GaRh3Te6 (P-31m)
functional: r2SCAN meta-GGA
magnetic moment per atom: 0.00 μB per atom

Li2PdO3 (C2/m)
functional: r2SCAN+rVV10
magnetic moment per atom: 0.00 μB per atom

PbRhY (P-62m, No. 189)
functional: DFT (PBE)
magnetic moment per atom: 0.00 μB per atom

Sn2Cs2O3 (I213, No. 199)
functional: r2SCAN meta-GGA
magnetic moment per atom: 0.00 μB per atom

AcN (Fm-3m, No. 225)
functional: r2SCAN+rVV10
magnetic moment per atom: 0.00 μB per atom

BeCdF4 (I41/amd, No. 141)
functional: r2SCAN meta-GGA
magnetic moment per atom: 0.00 μB per atom

OsCaSi3 (I4mm, No. 107)
functional: r2SCAN meta-GGA
magnetic moment per atom: 0.00 μB per atom

ThNCl (P4/nmm, No. 129)
functional: HSE06 hybrid DFT
magnetic moment per atom: 0.00 μB per atom

LiY3Br2 (P-3m1)
functional: r2SCAN meta-GGA
magnetic moment per atom: 0.12 μB per atom

ThPbTe3 (Pnma, No. 62)
functional: r2SCAN+rVV10
magnetic moment per atom: 0.00 μB per atom

NiK2P (Cmcm, No. 63)
functional: r2SCAN meta-GGA
magnetic moment per atom: 0.25 μB per atom

GaNi2Lu (Fm-3m, No. 225)
functional: r2SCAN meta-GGA
magnetic moment per atom: 0.00 μB per atom

PrFe4P12 (Im-3)
functional: r2SCAN meta-GGA
remark: 4f moments left out
magnetic moment per atom: 0.00 μB per atom

La2SeS2 (Pnma, No. 62)
functional: r2SCAN meta-GGA
magnetic moment per atom: 0.00 μB per atom

Au3Pd2Pr (Imm2, No. 44)
functional: r2SCAN meta-GGA
remark: 4f moments left out
magnetic moment per atom: 0.00 μB per atom

ZnPd2Ba2 (C2/c, No. 15)
functional: r2SCAN meta-GGA
magnetic moment per atom: 0.00 μB per atom

CuBS2 (Pna21, No. 33)
functional: r2SCAN meta-GGA
magnetic moment per atom: 0.00 μB per atom

NaLaS2 (P2/m)
functional: r2SCAN meta-GGA
magnetic moment per atom: 0.00 μB per atom

BiRh3La2 (R-3m, No. 166)
functional: r2SCAN+rVV10
magnetic moment per atom: 0.00 μB per atom

tetragonal TiCaO3 (I4/mcm, No. 140)
functional: rev-vdW-DF2
magnetic moment per atom: 0.00 μB per atom

Pt2Tl2O7 pyrochlore
functional: r2SCAN+rVV10
magnetic moment per atom: 0.00 μB per atom

K2PdO2 (Immm)
functional: r2SCAN meta-GGA
magnetic moment per atom: 0.00 μB per atom

AlCa3N3 (Pnma, No. 62)
functional: r2SCAN meta-GGA
magnetic moment per atom: 0.00 μB per atom

Sn5Ni3K (P6/mmm, No. 191)
functional: DFT (PBE)
magnetic moment per atom: 0.00 μB per atom

Ta2Tl2O7 (Fd-3m, No. 227)
functional: r2SCAN meta-GGA
magnetic moment per atom: 0.00 μB per atom

cubic ZrMgF6
functional: r2SCAN meta-GGA
magnetic moment per atom: 0.00 μB per atom

Mg3Bi2Cl12 (P312, No. 149)
functional: r2SCAN+rVV10
magnetic moment per atom: 0.00 μB per atom

Pd3Ba4As3 (Amm2, No. 38)
functional: r2SCAN meta-GGA
magnetic moment per atom: 0.00 μB per atom

LiAlSe2 (Pna21)
functional: r2SCAN meta-GGA
magnetic moment per atom: 0.00 μB per atom

LuTe2 (P-3m1)
functional: r2SCAN+rVV10
magnetic moment per atom: 0.00 μB per atom

CoFe2Ge (F-43m, No. 216)
functional: r2SCAN meta-GGA
magnetic moment per atom: 1.46 μB per atom
measured: saturation moment per atom = 1.25 μB (polycrystal, 5 K, SQUID magnetometry at 5 T)

VNbRb2O6 (Pmc21, No. 26)
functional: r2SCAN meta-GGA
magnetic moment per atom: 0.00 μB per atom